{"formula": "B1 cadmium(II) oxide", "case": "(001) in-plane biaxial strain of +2.4%, no out-of-plane cell relaxation", "xc": "DFT-r2SCAN", "remark": "without LO-TO splitting", "top zone-centre optical mode [1/cm]": 266, "lab value": "unstrained CdO (rocksalt, Fm-3m): highest zone-centre phonon = 262 cm⁻¹ (infrared measurements)"}
{"formula": "In3 Ni2", "sg": "P-3m1", "case": "uniaxial strain ∥ [11-20]: +1.6%, transverse dimensions constant", "xc": "DFT-PBEsol", "remark": "without LO-TO splitting", "top zone-centre optical mode [1/cm]": 209}
{"formula": "F2 O2 P1 Y1", "sg": "P-4m2", "xc": "SevenNet-0 (machine-learned potential)", "remark": "without LO-TO splitting", "top zone-centre optical mode [1/cm]": 526}
{"formula": "Cs2Te5", "sg": "C2/m", "xc": "DFT-r2SCAN", "remark": "without LO-TO splitting", "top zone-centre optical mode [1/cm]": 172}
{"formula": "Ga2 In2 S3 Se1", "sg": "P3m1", "case": "at a pressure of 3 GPa", "xc": "HSE06+D3(BJ)", "remark": "without LO-TO splitting", "top zone-centre optical mode [1/cm]": 358}
{"formula": "Al1 As1 In3 P3", "sg": "Cm", "case": "in the In3AlP3Sb lattice", "xc": "DFT-PBEsol", "remark": "without LO-TO splitting", "top zone-centre optical mode [1/cm]": 378}
{"formula": "Sc3GaAlN5", "sg": "R3m", "case": "+1.5% uniaxial strain along [0001]", "xc": "DFT-PBEsol", "remark": "without LO-TO splitting", "top zone-centre optical mode [1/cm]": 746}
{"formula": "dicopper tin trisulfide (Cu2SnS3)", "sg": "Cc", "case": "at a pressure of 9 GPa", "xc": "DFT-r2SCAN", "remark": "without LO-TO splitting", "top zone-centre optical mode [1/cm]": 401}
{"formula": "As3 Ga5 P1 Sb1", "sg": "R3m", "xc": "PET-OMat-S (machine-learned potential)", "remark": "without LO-TO splitting", "top zone-centre optical mode [1/cm]": 337}
{"formula": "Li1 Os1 Pb1 Ta1", "sg": "F-43m", "xc": "PET-OMat-S (machine-learned potential)", "remark": "without LO-TO splitting", "top zone-centre optical mode [1/cm]": 369}
{"formula": "As1 Au1 B1 P1", "sg": "Pmm2", "xc": "DFT-PBEsol", "remark": "without LO-TO splitting", "top zone-centre optical mode [1/cm]": 751}
{"formula": "bismuth sulfide bromide (BiSBr)", "sg": "P3m1", "xc": "DFT (LDA)", "remark": "without LO-TO splitting", "top zone-centre optical mode [1/cm]": 262, "lab value": "BiSBr (Pnma): highest zone-centre phonon = 287 cm⁻¹ (at room temperature, by Raman spectroscopy, on crystals)"}